Simulation summary

## hexagonal SiSbAsO₇ (space group P6₃)
r2SCAN+rVV10 results
m_h* (harmonic average over directions): 2.542 mₑ

## trigonal SnZrTe₄ (space group P3̄m1)
r2SCAN results
average DOS within approximately ±0.2 eV of the Fermi level: 0.235 states/eV per atom

## orthorhombic Ni₅PdGeSi₅ (space group Pmm2)
MACE-MPA-0 (machine-learned potential) results
remark: doubtful
K_0: 161 GPa

## monoclinic Ga₂InGdO₆ (space group Cm)
MACE-MPA-0 (machine-learned potential) results
enthalpy of formation: -2.24 eV per atom

## chalcopyrite ZnGeAs2 (space group I-42d), +0.5% uniaxial strain along [001]
PBE results
remark: without LO-TO splitting
highest phonon wavenumber at q = 0 (without LO–TO splitting): 256 cm⁻¹
experimental value: unstrained ZnGeAs2 (I-42d): highest zone-centre phonon 276 cm⁻¹ (room-temperature micro-Raman)

## monoclinic Mn₅LaSr₄O₁₅ (space group C2/m)
PBE+U results
total magnetic moment per atom: 0.64 Bohr magnetons per atom

## orthorhombic Al₃B₃N₅P (space group Amm2)
PET-MAD-S 1.6 (machine-learned potential) results
remark: doubtful: it includes the strain energy of another functional's geometry
enthalpy of formation: -0.67 eV per atom

## monoclinic VNbTa₂O₁₀ (space group Pm), +3% [100] uniaxial strain, lateral dimensions fixed
r2SCAN results
strain energy E_s: 7.560 meV/atom
uniaxial normal stress (compression negative): 5.761 GPa

## tetragonal CuNaSe (space group P4/nmm), (110) biaxial strain, ε = +2.4%
PBE+D3(BJ)+U results
remark: without LO-TO splitting
highest phonon wavenumber at q = 0 (without LO–TO splitting): 208 cm⁻¹

## orthorhombic Pt₃Ge₂ (space group Cmcm), uniaxial [010] strain of -1.2%
PBEsol results
lattice constant a: 3.478 Å
b-axis lattice constant: 12.03 Å
unit-cell edge length c: 7.625 Å
ρ: 15.21 g/cm³
avg. NN distance r_NN: 2.551 Å
minimum first-shell coordination distance d_min of Pt: 2.526 Å

## orthorhombic AlInMn₄B₄ (space group Cmmm), shear strain of +1.5% between the [001] and [100] directions
PBEsol results
average DOS within approximately ±0.2 eV of the Fermi level: 0.691 states/eV per atom
DOS spin polarization near E_F: 13.54 %
largest on-site spin moment: 0.275 μ_B
strain energy E_s: 1.103 meV/atom
τ_shear: 2.466 GPa

## ReSSe, sheet, constrained to the WSSe lattice
r2SCAN results
avg. NN distance r_NN: 2.428 Å
vertical distance between the top and bottom atoms: 3.171 Å
mean bond length between the Re site and its 6 nearest neighbours: 2.458 Å

## cubic CeBaNaPO₆ (space group F4̄3m)
MACE-MPA-0 (machine-learned potential) results
lowest Γ-point phonon frequency excluding acoustic modes (imaginary reported as negative): 79.37 cm⁻¹

## TaNb2N3 (space group Immm)
PBE results
volume per atom: 10.8 A^3/atom

## monoclinic FeKS₂ (space group C2), constrained to the KFeSe₂ lattice
PBE results
largest on-site spin moment: 2.760 μ_B
experimental value: unstrained FeKS2 (phase not stated): ordered moment 2.37 μB (single crystal, for Fe, 77 K, neutron diffraction)

## FeCoNi (space group P2/m), -0.8% uniaxial strain along [001]
PBEsol results
total magnetic moment per atom: 1.65 Bohr magnetons per atom
experimental value: unstrained Fe0.333Co0.333Ni0.333 (alloy, Fm-3m): saturation moment per atom 1.702 μB (5 K, SQUID magnetometry)